Computed values

Ba2CrNbO6 (space group Fm-3m); PBE; maximum on-site magnetic moment 2.27 μB; μ_0M_s 0.00 T; energy of the lowest non-ferromagnetic order relative to the ferromagnetic state -54 meV per magnetic atom
Lu2O3 (space group Pnma); HSE06; calculated direct band gap 4.37 eV; vs expt.: Lu2O3 (Ia-3): band gap 5.5 eV
sulvanite-type Cu3TaS4; PET-MAD, harmonic (on a structure that the potential relaxed and DFT didn't); lowest Γ-point optical phonon frequency from a machine-learned potential (negative if imaginary) 74 cm⁻¹; maximum phonon frequency at Γ from a machine-learned interatomic potential (no NAC) 424 cm⁻¹; lowest vibrational wavenumber among modes that double the unit cell (machine-learned force field, negative when imaginary) 42 cm⁻¹; imaginary soft-mode frequency from an ML potential (most negative value, 0 if none) 0 cm⁻¹; upper limit of the phonon spectrum predicted by an ML potential 425 cm⁻¹; ⟨ωph⟩ (ML potential) 202 cm⁻¹; vs expt.: Cu3TaS4 (P-43m): highest zone-centre phonon 413 cm⁻¹ (nanostructure, Raman)
CoReCl6 (space group P-6); r2SCAN+U+rVV10; calculated density 4.31 g cm⁻³; decomposition energy (negative if stable) 70 meV atom⁻¹
sulvanite-type Cu3VSe4; DD-r2SCANH with spin-orbit coupling; calculated energy gap 1.73 eV
Rb3K2I5 (space group C2/m); HSE06; calculated energy gap 4.95 eV
Y3GaGe (space group Pnma); r2SCAN; total magnetic moment per atom 0.10 μB per atom
PbCoO(PO4) (space group C2/c); r2SCAN+U; volume 12.2 Å3/atom
cubic LiZnSb; r2SCAN; heat of formation -0.46 eV atom⁻¹
PdSe2Cl6 (space group P-1); HSE06; calculated energy gap 2.67 eV
RbNiCl3 (space group Pm-3m); r2SCAN; heat of formation -1.53 eV atom⁻¹
Bi2MnTe4 (space group R-3m); r2SCAN; calculated density 7.03 g cm⁻³; cohesive energy 2.75 eV atom⁻¹
FeF4 (space group I41md); HSE06; maximum on-site magnetic moment 3.13 μB; μ_0M_s 0.00 T; energy of the lowest non-ferromagnetic order relative to the ferromagnetic state -9 meV per magnetic atom
AlCrO4H2 (space group P-3m1); r2SCAN+rVV10; maximum on-site magnetic moment 2.36 μB; μ_0M_s 0.00 T; energy of the lowest non-ferromagnetic order relative to the ferromagnetic state -57 meV per magnetic atom
tetragonal Heusler Rh2FeSn; r2SCAN; maximum on-site magnetic moment 3.38 μB; μ_0M_s 0.81 T; unsigned degree of spin polarisation at EF 8 %; energy of the lowest non-ferromagnetic order relative to the ferromagnetic state 101 meV per magnetic atom; vs expt.: saturation moment per atom 0.925 μB
Ca2NiOsO6 (space group P21/c); r2SCAN+U; volume 11.3 Å3/atom